Computed values

According to DFT (LDA), orthorhombic Ge2N2O (Cmc2_1) ([010] axis strained uniaxially by +2%) has a volume of 13.8 Å³ per atom. In the lab, unstrained Ge2N2O (Cmc21) shows a volume of 13.68 Å³/atom (diffraction). According to DFT-PBEsol, ε-Ag3Sn (Pmmn) (+1.5% uniaxial strain along [010]) has a volume of 18.2 Å³ per atom. As measured, unstrained Ag3Sn (Pmmn) has a volume of 18.49 Å³/atom (diffraction). At the DFT-PBEsol level, monoclinic BaGeS2 (Pm) (remark: doubtful) shows a mean electronic relative permittivity of 8.703 and a long-wavelength refractive index (mean over directions) of 2.950. According to hybrid DFT (HSE06), MgCdO2 (R3m) has a calculated band gap of 2.17 eV. According to DFT-PBEsol, monoclinic ordered Ba1.5Sr0.5Ag2Te3 (Cm) has a calculated smallest direct gap of 1.233 eV. At the r2SCAN+SOC level, orthorhombic TiGaSi (Cmcm) ([010] axis strained uniaxially by +1.6%) shows a density of states within about 0.2 eV of the Fermi level of 0.492 states/eV per atom, an energy relative to the unstrained cell of 1.823 meV/atom and a uniaxial stress, positive in tension of 2.478 GPa. At the MS0 level, orthorhombic YAgSe2 (Pmm2) shows a hole mass (harmonic mean over directions) of 0.474 m_e. According to SOGGA, orthorhombic Sc6ZnHg2Al3 (Cmmm) has a calculated band gap of 0.00 eV. According to HISS, orthorhombic SrInZn2Ga (Imm2) has a density of states within about 0.2 eV of the Fermi level of 0.311 states/eV per atom. According to hybrid DFT (HSE06), tetragonal PdPt5Cu2 (I4/mmm) has a calculated band gap of 0.00 eV. According to hybrid DFT (HSE06), B20 PtAl (P213) (+3.6% uniaxial strain along [111]) has a volume of 14.7 Å³ per atom. According to OFR2, monoclinic MgSn2As2 (C2/m) has a density of states within about 0.4 eV of the Fermi level of 0.264 states/eV per atom. According to r2SCAN+D3(BJ), trigonal HfSn2Te6 (P-3m1) (+2% equibiaxial strain in (0001), other strain components zero) has a mean distance to the nearest neighbour of 2.946 Å, a shortest distance from Te to its first shell of neighbours of 2.920 Å and a longest distance from Te to its first shell of neighbours of 2.960 Å. At the MACE-MPA-0 (machine-learned potential) level, orthorhombic La4Cu3Ge (Pmm2) shows a volume of 25.4 Å³ per atom. At the HISS level, tetragonal TaRu3Si2 (P4/mmm) shows a volume of 13.1 Å³ per atom. At the HSE06+D3(BJ) level, triclinic Te2O3F2 (P-1) (remark: without LO-TO splitting) shows a highest zone-center phonon frequency of 764 cm⁻¹. According to MS-PBEl, tetragonal PdIrGe (P4/nmm) has a density of states within about 0.2 eV of the Fermi level of 0.657 states/eV per atom. According to SevenNet-0 (machine-learned potential), rhombohedral Li4ZnN2 (R-3m) (remark: without LO-TO splitting) has a highest zone-center phonon frequency of 676 cm⁻¹. At the DFT-PBEsol level, tetragonal Ca2AgY (P4mm) (lattice parameters set to Ca2MgY values) shows a resistivity from phonons at 300 K (in the basal plane) of 60.24 μΩ cm, a resistivity from phonons at 300 K (along c) of 43.67 μΩ cm and an electrons' mean free path at 300 K of 4.476 nm. According to DFT (LDA), BaHgAsH (P4/nmm) has a density of states within about 0.2 eV of the Fermi level of 0.118 states/eV per atom. According to DFT-PBEsol, Pb4C3Ge (I-42m) has a bulk modulus of 74 GPa. At the DFT (r2SCAN) level, orthorhombic ordered Ta0.25Nb0.75 (Cmcm) shows a density of 10.59 g/cm³, a mean distance to the nearest neighbour of 2.846 Å, a lattice constant a of 6.615 Å, a lattice constant b of 9.345 Å, a lattice constant c of 4.662 Å and a mean distance from the Nb site to its 8 nearest neighbours of 2.858 Å. According to PET-OMAD-S (machine-learned potential), Al4P2BiSb (P-4m2) has a bulk modulus of 61 GPa. At the DD-PBE0 level, Hf2S3Se (Pm) shows a calculated band gap of 1.51 eV.